{"formula": "monoclinic FeAlN2O8", "sg": "C2, No. 5", "xc": "SevenNet-l3i5 (machine-learned potential)", "remark": "without LO-TO splitting", "ω_max(Γ) [cm-1]": 1035}
{"formula": "HgTe", "sg": "P3221", "case": "+1% biaxial strain in the (0001) plane", "xc": "r2SCAN", "lowest zone-centre optic mode frequency (negative when imaginary) [cm-1]": 21.51}
{"formula": "beta-Li3PO4", "case": "+2.4% uniaxial strain along [001]", "xc": "rSCAN", "electron band mass [m_e]": 0.60}
{"formula": "trigonal TaWAl10", "sg": "P312, No. 149", "case": "+1.2% uniaxial strain along [11-20]", "xc": "r2SCAN", "calculated band-gap energy [eV]": 0.00}
{"formula": "SmYMn4Ge4", "sg": "P4/mmm", "xc": "PBE", "ΔEf [eV per atom]": -0.48}
{"formula": "tetragonal Ag4PdNiSn2", "sg": "P-4m2, No. 115", "case": "+1.5% shear strain between [001] and [110]", "xc": "SCAN", "remark": "doubtful: it includes the strain energy of another functional's geometry", "strain energy per atom [meV per atom]": 0.624}
{"formula": "monoclinic HgPBr", "sg": "Cm, No. 8", "case": "+0.75% biaxial strain in the (001) plane", "xc": "LDA", "density of electronic states g(E) within roughly 0.2 eV on either side of the Fermi level [states/eV per atom]": 0.138, "strain energy per atom [meV per atom]": 1.052, "⟨σ∥⟩ (tension positive) [GPa]": 1.013}
{"formula": "CrB-type CaSi", "sg": "Cmcm, No. 63", "case": "at 4 GPa", "experimental value": "CaSi (Cmcm): highest zone-centre phonon = 355.9 cm⁻¹ (film, micro-Raman at room temperature)", "xc": "PET-OMat-S (machine-learned potential)", "remark": "without LO-TO splitting", "ω_max(Γ) [cm-1]": 410}
{"formula": "face-centered cubic Pt", "experimental value": "C44 = 76.5 GPa (fcc), Poisson's ratio = 0.39, longitudinal speed of sound = 4080 m/s (fcc, 293 K), transverse speed of sound = 1700 m/s (298 K, approximate typical value), Debye temperature = 233 K (approximate value)", "xc": "PBE", "single-crystal elastic constant C44 [GPa]": 65.86, "VRH Poisson's ratio": 0.396, "longitudinal wave velocity of the polycrystalline aggregate [km/s]": 3.956, "S-wave velocity of the polycrystalline material [km/s]": 1.643, "θD from the mean sound velocity [K]": 221.4}
{"formula": "cubic CuFCl", "sg": "F-43m, No. 216", "xc": "PBEsol", "net magnetic moment μ [μ_B/atom]": 0.00}
{"formula": "trigonal WV3P4", "sg": "P-3m1, No. 164", "xc": "PET-MAD-S 1.6 (machine-learned potential)", "ΔEf [eV per atom]": -0.77}
{"formula": "trigonal ReMoSTe3", "sg": "P3m1, No. 156", "xc": "r2SCAN", "remark": "doubtful: it includes the strain energy of another functional's geometry", "ΔEf [eV per atom]": -0.14}
{"formula": "tetragonal VO2", "sg": "I4/m, No. 87", "case": "at 10 GPa", "xc": "LDA", "remark": "doubtful: the average over energy may be far from the value at the Fermi level itself, and can even change the other way", "density of electronic states g(E) within roughly 0.4 eV on either side of the Fermi level [states/eV per atom]": 0.474, "spin polarization near the Fermi level [%]": 71.16}
{"formula": "monoclinic Ca2FeSbO6", "sg": "P21/m, No. 11", "case": "at 1.5 GPa", "xc": "PBE", "remark": "not the ground state", "net magnetic moment μ [μ_B/atom]": 0.46}
{"formula": "monoclinic CoGe", "case": "+4.5% biaxial strain in the (001) plane, other dimensions held", "xc": "PBE", "density of electronic states g(E) within roughly 0.2 eV on either side of the Fermi level [states/eV per atom]": 0.709, "strain energy per atom [meV per atom]": 52.26, "⟨σ∥⟩ (tension positive) [GPa]": 12.46}
{"formula": "tetragonal Sr2RuSnO6", "sg": "I4/m, No. 87", "case": "at 2.5 GPa", "xc": "PBEsol", "calculated band-gap energy [eV]": 0.00}
{"formula": "monoclinic ZnCd5Se5Te", "sg": "Cm, No. 8", "xc": "PBEsol", "electron band mass [m_e]": 0.05}
{"formula": "La4Se3S2O2", "sg": "Amm2", "xc": "B3LYP", "calculated band-gap energy [eV]": 2.29}
{"formula": "CSi7", "sg": "I-42m", "xc": "PBE", "V/N [Å3/atom]": 17.4}
{"formula": "orthorhombic SiGe", "sg": "Pmm2, No. 25", "case": "+1.5% biaxial strain in the (001) plane", "xc": "GW (G0W0@PBE)", "calculated Eg^dir [eV]": 0.795}
{"formula": "monoclinic InAlS3", "sg": "Cm, No. 8", "xc": "optB88-vdW", "remark": "doubtful: it includes the strain energy of another functional's geometry", "ΔEf [eV per atom]": -0.93}
{"formula": "orthorhombic LaCo5", "sg": "Cccm, No. 66", "experimental value": "LaCo5 (P6/mmm): saturation moment per atom = 1.22 μB", "xc": "PBEsol", "net magnetic moment μ [μ_B/atom]": 1.09}
{"formula": "tetragonal NiCo2Al6", "sg": "P4/mmm, No. 123", "case": "at 4 GPa", "xc": "PW91", "density of electronic states g(E) within roughly 0.2 eV on either side of the Fermi level [states/eV per atom]": 0.489}
{"formula": "CuClBr", "case": "two-dimensional crystal, on the lattice of NiClBr", "xc": "PBE", "density of electronic states g(E) within roughly 0.2 eV on either side of the Fermi level [states/eV per atom]": 1.141, "spin polarization near the Fermi level [%]": -72.82, "largest atomic spin magnetic moment [μ_B]": 0.451}